Calculated properties

Within DFT-PBEsol, ordered Sr$_{0.5}$Ca$_{0.5}$PbS$_3$ (I$\bar{4}$2m, #121) is found to have a lattice constant a of 6.890 Å, a lattice constant c of 11.25 Å, a density of 4.568 g/cm³ and a mean distance to the nearest neighbour of 2.564 Å. Within DFT-r2SCAN, elpasolite dipotassium sodium hexafluoroaluminate is found to have a volume of 13.2 Å³ per atom. In experiments on it, the volume is 13.36 Å³/atom (diffraction). Within PET-OMat-S+D3(BJ) (machine-learned potential), InTaCl8 (P2) is found to have a formation energy of -1.50 eV per atom. Ag$_2$Li$_4$BiSb (P4/nmm, #129) was studied in DFT (LDA), where its volume equals 16.9 Å³ per atom.